C4H12CuN10O8 (P21/c): calculated and measured properties

Volume: calculated: r2SCAN+rVV10 8.88 Å³/atom | experiment: 9.42 Å³/atom (296 K, diffraction)